Calculated properties

Calculations on BaLa$_{2}$MgO$_{5}$ (space group I4/mcm) with r²SCAN yield a cell volume per atom of 15.4 A^3/atom.

Calculations on cubic ZrV$_{2}$O$_{7}$ (space group Pa$\bar{3}$) with r²SCAN yield a cell volume per atom of 17.7 A^3/atom.

Calculations on B1 MgS with r²SCAN yield a cell volume per atom of 17.6 A^3/atom. Measurements on MgS (Fm-3m) find a volume of 17.61 Å³/atom (diffraction).

With GGA-PBEsol, we obtain for WAs$_{2}$ (space group C2/m) a cell volume per atom of 16.7 A^3/atom.

With r²SCAN, we obtain for Y$_{2}$PaPO$_{4}$ (space group R$\bar{3}$m) a cell volume per atom of 15.4 A^3/atom.

Calculations on Th$_{2}$Rh$_{2}$In (space group P4/mbm) with r²SCAN yield a cell volume per atom of 22.8 A^3/atom.

Calculations on NaNbSeS (space group P63mc) with r²SCAN+rVV10 yield a cell volume per atom of 18.8 A^3/atom.

Calculations on Be4P6N12Se (space group I-43m) with r²SCAN yield a cell volume per atom of 10.5 A^3/atom.

With GGA-PBE, we obtain for BaIr$_{2}$B$_{2}$ (space group I4/mmm) a cell volume per atom of 17.9 A^3/atom.

With r²SCAN, we obtain for LiCaGaF$_{6}$ (space group P$\bar{3}$1c) a cell volume per atom of 12.1 A^3/atom.

With r²SCAN, we obtain for ZnSO$_{4}$ (space group I$\bar{4}$) a cell volume per atom of 14.9 A^3/atom. Experiment gives ZnSO4 (Pnma) a volume of 11.48 Å³/atom (diffraction).

Calculations on PbIBr (space group Pnma) with r²SCAN+rVV10 yield a cell volume per atom of 33.6 A^3/atom.